With DFT (r2SCAN), we obtain for the (0001) surface plane of hexagonal TaZn₃ [No. 194] (6.7 Å film) a mean nearest-neighbor separation of 2.690 angstrom, a slab thickness d between the centres of the outermost atoms of 4.614 angstrom and a separation of the closest pair of atoms of 2.671 angstrom.

With DFT-PBEsol, we obtain for the (110) surface plane of tetragonal C₂CrTa [No. 123] (8.6 Å film) a mean nearest-neighbor separation of 2.046 angstrom, a slab thickness d between the centres of the outermost atoms of 6.539 angstrom and a separation of the closest pair of atoms of 1.916 angstrom.

Calculations on the (100) surface plane of tetragonal AuBaSn₃ [No. 107] (10.0 Å film) with r2SCAN+SOC (remark: doubtful: it includes the strain energy of another functional's geometry) yield a surface energy σ of 0.48 J/m^2.

Calculations on orthorhombic AuBaGa₂ [No. 63] with r2SCAN+SOC (remark: doubtful: it includes the strain energy of another functional's geometry) yield an E_f of -0.60 eV/atom.

With DFT-PBEsol, we obtain for full-Heusler HfNi2Sn [Fm-3m] a volume of 14.9 Å3/atom. Measurements on HfNi2Sn (Fm-3m) find a volume of 15.19 Å³/atom (diffraction).

With PBEsol+DMFT, we obtain for monoclinic Ag₂Au₂CuNi₄ [No. 12] a max. long-lived d moment (PM state) of 0.442 μ_B, a largest instantaneous d-shell magnetic moment of 1.012 μ_B and a quasiparticle mass enhancement factor m*/mb of 2.694.

Calculations on the (11-20) surface plane of rhombohedral AsSn₂Te [No. 160] (4.1 Å film) with hybrid DFT (HSE06) (remark: doubtful: it includes the strain energy of another functional's geometry) yield a surface energy σ of 0.23 J/m^2.

With SG4, we obtain for tetragonal IrSr₂Zn₇ [No. 115] a D(E) averaged from about 0.4 eV below to about 0.4 eV above EF of 0.472 states/eV per atom.

Calculations on SrCa3Mg [Pm-3m] with PBEsol+SOC yield a D(E) averaged from about 0.4 eV below to about 0.4 eV above EF of 1.115 states/eV per atom.

Calculations on the (110) surface plane of cubic AcClS [No. 216] (7.4 Å film) with hybrid DFT (HSE06) yield an electron affinity χ of 1.51 eV.

With EV93, we obtain for kaliochalcite (Cu₂H₃KO₁₀S₂) a maximum site-projected spin moment of 0.669 μ_B.

With BLYP, we obtain for the (11-20) surface plane of rhombohedral AlCoLa₂O₆ [No. 148] (5.4 Å film) (remark: doubtful: it includes the strain energy of another functional's geometry) a surface energy σ of 0.89 J/m^2.

Calculations on a neutral Al-on-Fe antisite (Al(Fe)) in tetragonal Al₃Fe₂ [No. 139] (25-atom cell) with DFT (r2SCAN) yield an avg. 1NN radial relaxation around the defect (+ outward, − inward) of 0.136 angstrom and a largest displacement magnitude among host-lattice atoms of 0.155 angstrom.

With hybrid DFT (HSE06), we obtain for the (100) surface of AuAg2In [I-4m2] (4.2 Å film) (remark: doubtful) a D(E) averaged from about 0.2 eV below to about 0.2 eV above EF of 0.255 states/eV per atom.

With r2SCAN+rVV10, we obtain for zinc-blende cadmium selenide (remark: doubtful: it includes the strain energy of another functional's geometry) an E_f of -0.71 eV/atom. When CdSe (hexagonal, P63mc) is measured, the formation enthalpy is -136 kJ/mol.

With DFT-PBEsol, we obtain for P incorporated on the As sublattice (P(As)) (next to 1 Ga and 3 In) in triclinic As₃GaIn₆Sb₄ [No. 1] (1 in 6) a substitutional energy of 0.06 eV.